Simulation summary

At the PBEsol level, AgAlS2 (space group P3m1, no. 156) (under biaxial strain of -3% in the (0001) plane) shows a volume of 17.1 Å³/atom. As measured, unstrained AgAlS2 (P3m1) has a volume of 18.14 Å³/atom (diffraction).
According to PBEsol, SbGa2NAs2 (space group Imm2) has a volume of 20.6 Å³/atom.
According to PBEsol, Sr2PbO4 (space group Pbam, no. 55) has a volume of 15.5 Å³/atom. Measurements on Sr2PbO4 (Pbam) find a volume of 15.47 Å³/atom (diffraction).
At the vdW-DF2 level, PdCu (space group P-6m2) shows a volume of 15.3 Å³/atom. Experiment gives PdCu (Pm-3m) a volume of 13.34 Å³/atom (diffraction).
At the PET-MAD-S 1.6 (machine-learned potential) level, LiVSe3 (space group Cm, no. 8) shows a volume of 25.9 Å³/atom.
At the r²SCAN+SOC level, Sr2CdAu (space group Amm2, no. 38) shows a volume of 32.0 Å³/atom.
According to LDA, ordered Zn0.25Hg0.75Se (space group Amm2, no. 38) has a volume of 26.2 Å³/atom.
At the r2SCAN level, YTiC (space group P4/nmm, no. 129) shows a volume of 17.7 Å³/atom.
At the HSE06 level, RbCd2BO3BrCl (space group R3, no. 146) shows a volume of 26.9 Å³/atom.
According to PET-MAD-S 1.6 (machine-learned potential), Cs2TeICl5 (space group I4mm, no. 107) has a volume of 35.4 Å³/atom.
According to HSE06, LaInSe2 (space group R3m, no. 160) has a volume of 32.4 Å³/atom.
At the optB88-vdW level, Zn3TeS2 (space group I2_12_12_1, no. 24) shows a volume of 21.1 Å³/atom.